Computed values

DFT (PBEsol) predicts that YSc4N5 (I4/m) (+2% biaxial strain in the (110) plane) has a unit-cell parameter c of 4.658 angstrom, a ρ of 4.623 g/cm³, a mean distance to the closest neighbouring atom of 2.220 angstrom, a shortest Sc nearest-neighbour distance of 2.182 angstrom, a longest Sc bond length in the first coordination shell of 2.338 angstrom and a (110) out-of-plane strain of -0.931 %. CHGNet 0.3.0 (machine-learned potential) gives VNbO₄ (Cmmm) (uniaxial [100] strain of -3%, laterally clamped) a strain energy of 12.34 meV atom⁻¹ and a uniaxial tensile stress (negative in compression) of -12.55 GPa. DFT (PBEsol) gives a sheet of InScSTe2 (+1% biaxial strain in its plane) a computed E_gap of 0.36 eV. PET-OMAD-S (machine-learned potential) gives ScAlO₃ (R3c) (P = 5 GPa) an average volume per atom of 9.5 A^3/atom. Experiment gives ScAlO3 (Pnma) at ambient pressure a volume of 9.30 Å³/atom (293 K, diffraction).